Calculated properties

rhombohedral Y₂In₂Al₃GaO₁₂ [R3, #146]
functional: HSE06@PBE
calculated Eg: 4.88 eV

HfZr3Se8 [P-3m1], sheet, 2 layers
functional: DFT (LDA)
calculated Eg: 0.22 eV

tetragonal LuZrSb(100) surface [I4/mmm, #139], t_film = 8.5 Å
functional: DFT-PBE
calculated Eg: 0.00 eV

tetragonal Sr₆GaBiO₂ [P4/mmm, #123]
functional: DFT-PBE
calculated Eg: 0.00 eV

L11 NiCu(101̄0) surface [R3̄m, #166], t_film = 5.6 Å
functional: DFT-PBEsol
calculated Eg: 0.00 eV

rhombohedral Ga₃Al₂Sb₅ [R3m, #160]
functional: AM05
remark: doubtful: the gap is so narrow that the bands may be crossed or inverted
calculated Eg: 0.14 eV
expt.: Al0.4Ga0.6Sb (alloy, F-43m): band gap 1.16 eV (300 K, cast ingot, p-type 8.6e17 to 2.8e18 cm-3, optical)

monoclinic SnPt₂Se₆ [C2/m, #12], two-dimensional crystal, thickness 1 layer
functional: DFT (LDA)
calculated Eg: 0.93 eV

AgCuSn, thin film exposing the (001) face, ~13 Å thick, outermost Sn replaced by Sb
functional: DFT-PBE
calculated Eg: 0.00 eV

Janus SnSSe [P3m1, #156], two-dimensional crystal, thickness 1 layer
functional: PBEsol+D3(BJ)
calculated Eg: 0.91 eV
expt.: SnSSe (alloy, P-3m1): band gap 1.59 eV (nanostructure, diffuse reflectance)

orthorhombic Li₂CuAuO₂ [Fmmm, #69]
functional: DFT-PBEsol
calculated Eg: 1.17 eV

Sb2TeS2, sheet
functional: PBEsol+D3(BJ)
calculated Eg: 0.65 eV

Zn2SSe [P3m1], (11-20) surface, 5.8 Å film
functional: DFT-PBEsol
calculated Eg: 2.54 eV

rutile zinc fluoride(001) surface [P4₂/mnm, #136], t_film = 7.8 Å
functional: HSE06@PBE
calculated Eg: 5.98 eV
expt.: bulk ZnF2 (P42/mnm): band gap 7.0 eV

greenockite (cadmium sulfide), (112̄0)-oriented surface, t_film = 10.5 Å
functional: PBE0@PBE
calculated Eg: 3.29 eV
expt.: bulk CdS (wurtzite, P63mc): band gap 2.5 eV (bulk)

orthorhombic ZrPtGe₂(010) surface [Pmn2₁, #31], t_film = 6.2 Å
functional: r2SCAN+SOC
calculated Eg: 0.00 eV

rhombohedral TiFeCl₆ [R3, #146]
functional: HSEsol
calculated Eg: 1.71 eV

rhombohedral ZnInAlO₄(112̄0) surface [R3m, #160], t_film = 8.2 Å
functional: DFT-PBE
calculated Eg: 1.65 eV

Mg3ZnCd2Te6 [Cm], (010) surface, 6.8 Å film
functional: PBEsol+D3
calculated Eg: 2.06 eV

rhombohedral NaBiAsBr [R3m, #160]
functional: DFT-r2SCAN
calculated Eg: 1.10 eV

monoclinic BiSb₅Se₃Te₆ [Cm, #8], two-dimensional crystal, 2 layers thick
functional: HSE06@PBE
calculated Eg: 0.75 eV

Li2ZnGeO4 [C2/m]
functional: HSE06@PBE
calculated Eg: 4.49 eV

monoclinic arsenic telluride [C2/m, #12]
functional: PBE0@PBE
calculated Eg: 0.96 eV
expt.: band gap 1.0 eV (monoclinic, 0 K)

hexagonal LaY [P6̄m2, #187]
functional: DFT (LDA)
calculated Eg: 0.00 eV
expt.: LaY (phase not stated): band gap 0 eV (a metal, no gap)

3C-silicon carbide(110) surface, 6.2 Å slab, dangling bonds saturated with H
functional: DFT-HSE06
calculated Eg: 3.45 eV
expt.: bulk SiC (3C, F-43m): band gap 2.3 eV (indirect)

AuCuSb₂, thin film exposing the (101̄0) face, ~11 Å thick, outermost Sb replaced by In
functional: DFT-PBE
calculated Eg: 0.00 eV

CoNiSi₂, thin film exposing the (110) face, ~9 Å thick ({110} of the parent tetragonal lattice), outermost Co replaced by Au
functional: DFT-PBE
calculated Eg: 0.00 eV

NbMoS4 [Pmmn]
functional: LAK
calculated Eg: 0.00 eV

monoclinic GeSiN₂O [Cm, #8]
functional: DFT-HSE06
calculated Eg: 5.07 eV

CsRbAu₂Se₂, thin film exposing the (010) face, about 11 Å thick, orientation given in the ordered crystal's axes, with potassium in place of the outermost rubidium
functional: HSE06@PBE
calculated Eg: 2.39 eV

LiCl, (10-10) film, about 14 Å thick, with I for the outermost Cl
functional: HSE06@PBE
calculated Eg: 4.34 eV

HfNiGeSi [P21/m]
functional: DFT (LDA)
calculated Eg: 0.00 eV

WSeTe [P63mc]
functional: DFT-PBEsol
calculated Eg: 0.76 eV